Computed values

| Crystal | Symmetry | System | experiment | Functional | Remark | Result |
|---|---|---|---|---|---|---|
| RuRhNi2Al4 | R-3m, rhombohedral | - | - | SevenNet-0 (machine-learned potential) | - | single-crystal elastic constant C44 32.05 GPa; Voigt-Reuss-Hill Poisson ratio ν_VRH 0.402; longitudinal acoustic velocity (polycrystalline average) 5.767 km s⁻¹; speed of sound (shear waves, polycrystal) 2.331 km s⁻¹; Debye characteristic temperature from elastic data 335.5 K |
| YSi | Pm-3m | - | YSi (Cmcm): band gap = 0 eV (metallic, no gap) | DFT (PBEsol) | - | theoretical band gap 0.00 eV |
| Li8HfO6 | R-3, rhombohedral | +2% (0001) biaxial strain | - | DFT (PBEsol) | - | mean atomic volume 9.2 Å³/atom |
| LuIn2Al | P4/mmm | - | - | PW91 | doubtful: the k-mesh, or the interpolation on it, may be too coarse | DOS within ~0.2 eV of EF 0.457 states/eV per atom; average Fermi velocity 6.579 10⁵ m/s |
| GaAs | P63/mmc | - | GaAs (F-43m): volume = 22.59 Å³/atom (diffraction) | PBE+D3(BJ) | - | mean atomic volume 19.0 Å³/atom |
| Hf3Ti3C4 | P3m1, trigonal | under 12 GPa pressure | - | TPSS | - | DOS within ~0.2 eV of EF 0.406 states/eV per atom |
| Ba2GeTe3 | P-3m1 | - | - | SevenNet-0 (machine-learned potential) | - | G_Hill 17.06 GPa; modulus of elasticity (Hill average) 43.52 GPa; Voigt-Reuss-Hill Poisson ratio ν_VRH 0.276; longitudinal acoustic velocity (polycrystalline average) 3.202 km s⁻¹; speed of sound (shear waves, polycrystal) 1.782 km s⁻¹; Debye characteristic temperature from elastic data 176.3 K |
| potassium niobium oxide (KNbO3) | Pm-3m, cubic | - | KNbO3 (P4mm): volume = 12.98 Å³/atom (diffraction) | DFT (PBE) | - | mean atomic volume 13.0 Å³/atom |
| HfZrTiO6 | Imm2 | - | - | DFT (PBE) | doubtful | harmonic mean of the directional hole effective masses 0.706 m₀ |
| Li2MnFeO4 | I-4m2, tetragonal | - | - | DFT (PBE) | - | length of lattice vector a 4.075 Å; c lattice constant 8.627 Å; theoretical density 4.373 g cm⁻³; mean nearest-neighbour distance 2.004 Å; minimum first-shell distance around Li 2.039 Å; maximum distance from Li to its first-shell neighbors 2.233 Å |
| tin(IV) nitride (Sn3N4) | I-43d, cubic | - | - | DFT (PBEsol) | doubtful | harmonic mean of the directional hole effective masses 0.975 m₀ |
| Mo6SnAs | Pm-3, cubic | - | - | DFT (PBE) | - | theoretical band gap 0.00 eV |
| AgHgAsS3 | Cc | -1.5% biaxial strain in the (001) plane | - | DFT (r2SCAN) | - | maximum distance from S to its first-shell neighbors 2.956 Å; out-of-plane strain ε⊥ for the (001) orientation 1.794 % |
| YSc2AlN4 | P4mm | - | - | DFT (PBE) | - | harmonic mean of the directional hole effective masses 0.545 m₀ |
| KNa2VO3 | Pnma, orthorhombic | - | - | PBE+U | - | length of lattice vector a 6.666 Å; b-axis length 6.452 Å; c lattice constant 10.32 Å |
| Sn2GeSiO8 | Pmmm, orthorhombic | - | - | DFT (PBE) | - | length of lattice vector a 3.035 Å; b-axis length 6.424 Å; c lattice constant 6.579 Å; theoretical density 6.035 g cm⁻³; mean nearest-neighbour distance 1.902 Å |
| Ba2SrZr3O9 | Pmm2, orthorhombic | - | - | DFT (PBE) | - | mean atomic volume 15.0 Å³/atom |
| MgZnO2 | R-3m, rhombohedral | +1.2% (0001) biaxial strain | MgZnO2 (alloy, P63mc): band gap = 4.5 eV (film) | DFT (PBE) | - | theoretical lowest direct bandgap 2.908 eV |
| CaHg2Bi2 | P-3m1 | - | - | DFT (PBEsol) | - | mean atomic volume 29.8 Å³/atom |
| WSiC2 | P3m1, trigonal | - | - | optB86b-vdW | - | heat of formation 0.17 eV per atom |
| PtNiGe2 | Pmn21 | +3% uniaxial strain along [001] | - | SCAN | - | electronic DOS g(EF) 0.366 states/eV per atom |
| B2 RuZr | Pm-3m | - | formation enthalpy = -137 kJ/mol (calorimetry) | PET-OMAD-S (machine-learned potential) | - | heat of formation -0.65 eV per atom |
| InBN2 | P3m1, trigonal | - | - | GW (G0W0@PBE) | - | theoretical lowest direct bandgap 0.895 eV |
| Mo2S3Se | P3m1, trigonal | - | - | PBE+D3(BJ) | - | theoretical density 5.694 g cm⁻³; mean nearest-neighbour distance 2.421 Å; length of lattice vector a 3.179 Å; c lattice constant 12.23 Å; mean distance between the molybdenum site and the 6 closest atoms 2.432 Å |
| Pd3In4 | I4/mmm | - | - | DFT-LDA | - | mean atomic volume 17.7 Å³/atom |
| SnHfO4 | P-421m | - | - | DFT-LDA | - | harmonic mean of the directional hole effective masses 1.700 m₀ |
| Mn2NiS2Se | P3m1, trigonal | biaxially strained by +2% in the (11-20) plane, cell otherwise fixed | - | PET-OMat-S (machine-learned potential) | - | E_strain 5.159 meV per atom; average in-plane stress (tensile positive) 2.634 GPa |
| PZT 50/50 (Pb2ZrTiO6) | P4/mmm, tetragonal | Pmmm initial structure | - | DFT (PBE) | - | mean atomic volume 13.6 Å³/atom |
| NiAuAg2In2 | P3m1, trigonal | - | - | DFT (PBEsol) | - | heat of formation -0.06 eV per atom |
| Zr2Ta5C7 | C2/m, monoclinic | -1.6% strain applied along the [001] axis | - | DFT (PBEsol) | - | maximum distance from Zr to its first-shell neighbors 2.294 Å; mean lateral strain ε_lat 0.333 % |
| lead(II) selenide (PbSe) | - | 2D form | - | hybrid DFT (HSE06) | - | theoretical band gap 1.67 eV |
| body-centered cubic tungsten | - | - | bulk modulus = 311 GPa (bcc) | DFT (PBE) | - | bulk modulus B 303 GPa |